* As2Te3 (No. 12): PBE+D3(BJ) theoretical density 6.444 g/cc, mean nearest-neighbour distance 2.746 Å, cell length a 14.08 Å, b-axis length 4.034 Å, length of lattice vector c 9.726 Å, lattice angle β of the conventional cell 96.22 deg [experiment: density 6 g/cm³ (300 K), a = 14.4 Å (300 K, on the paper's own axes)]
* W2Ni2CS (No. 31): DFT-PBE theoretical density 12.07 g/cc, mean nearest-neighbour distance 2.030 Å, cell length a 4.016 Å, b-axis length 5.150 Å, length of lattice vector c 7.042 Å, average nearest-neighbor distance at the 2-coordinate Ni site 2.034 Å
* ZrMoS5 (No. 107): DFT-PBEsol theoretical density 2.381 g/cc, mean nearest-neighbour distance 2.276 Å, cell length a 6.429 Å, length of lattice vector c 11.72 Å, average nearest-neighbor distance at the 2-coordinate S site 2.348 Å
* Sn3Ta3C4Ge2 (No. 156): rev-vdW-DF2 theoretical density 8.310 g/cc, mean nearest-neighbour distance 2.211 Å, cell length a 3.392 Å, length of lattice vector c 21.91 Å, average Ta-site bond length (first coordination sphere) 2.067 Å
* CoGe (No. 62): DFT-PBEsol theoretical density 8.611 g/cc, mean nearest-neighbour distance 2.316 Å, cell length a 5.363 Å, b-axis length 3.134 Å, length of lattice vector c 6.038 Å, average nearest-neighbor distance at the 10-coordinate Co site 2.551 Å [experiment: CoGe (Ni3Sn4 type, C2/m): density 8.24 g/cm³ (pycnometric)]
* GdCuAl (No. 194): DFT-PBE theoretical density 6.719 g/cc, mean nearest-neighbour distance 2.757 Å, cell length a 4.453 Å, length of lattice vector c 7.133 Å, average nearest-neighbor distance at the 3-coordinate Al site 2.571 Å
* Bh CoPt: DFT-PBEsol theoretical density 16.11 g/cc, mean nearest-neighbour distance 2.612 Å, cell length a 2.680 Å, length of lattice vector c 4.210 Å, average nearest-neighbor distance at the 12-coordinate Pt site 2.646 Å [experiment: CoPt (P4/mmm): density 15.7 g/cm³ (permanent-magnet alloy, 76.7 wt% Pt)]
* TaSi4C5 (R3m): DFT-PBEsol theoretical density 5.301 g/cc, mean nearest-neighbour distance 1.912 Å, cell length a 3.126 Å, length of lattice vector c 39.24 Å, average nearest-neighbor distance at the 4-coordinate Ta site 2.059 Å
* Cd5SeTe4 (No. 160): DFT-r2SCAN theoretical density 5.632 g/cc, mean nearest-neighbour distance 2.783 Å, cell length a 4.581 Å, length of lattice vector c 56.04 Å, average nearest-neighbor distance at the 4-coordinate Cd site 2.805 Å
* BaCaSn2O6 (No. 225): DFT-PBE theoretical density 6.073 g/cc, mean nearest-neighbour distance 2.230 Å, cell length a 8.236 Å, average nearest-neighbor distance at the 6-coordinate Sn site 2.059 Å
* SnMgO2 (No. 11): PBE+D3(BJ) theoretical density 4.606 g/cc, mean nearest-neighbour distance 2.041 Å, cell length a 4.934 Å, b-axis length 3.516 Å, length of lattice vector c 7.435 Å, lattice angle β of the conventional cell 101.9 deg
* Th2Ag (No. 140): DFT-r2SCAN theoretical density 11.29 g/cc, mean nearest-neighbour distance 3.119 Å, cell length a 7.610 Å, length of lattice vector c 5.810 Å, average nearest-neighbor distance at the 10-coordinate Ag site 3.161 Å [experiment: a = 7.591, c = 5.844 Å (diffraction)]
* Pb2TiZrO6 (No. 225): DFT-r2SCAN theoretical density 8.159 g/cc, mean nearest-neighbour distance 2.152 Å, cell length a 8.086 Å, average nearest-neighbor distance at the 6-coordinate Ti site 1.960 Å
* WPtS4 (No. 10): PBE+D3(BJ) theoretical density 7.678 g/cc, mean nearest-neighbour distance 2.402 Å, cell length a 5.201 Å, b-axis length 3.392 Å, length of lattice vector c 6.220 Å, lattice angle β of the conventional cell 91.73 deg
* InBSb2 (No. 156): DFT-r2SCAN theoretical density 5.887 g/cc, mean nearest-neighbour distance 2.446 Å, cell length a 4.108 Å, length of lattice vector c 7.123 Å, average nearest-neighbor distance at the 4-coordinate B site 2.425 Å
* vacancy-ordered double perovskite Rb2SnBr6, -0.5% isotropic strain within the (110) plane: DFT-PBE theoretical density 3.864 g/cc, mean nearest-neighbour distance 2.921 Å, minimum first-shell coordination distance d_min of Br 2.649 Å, d_max from Br to its first coordination shell 2.651 Å, (110) out-of-plane strain 0.360 %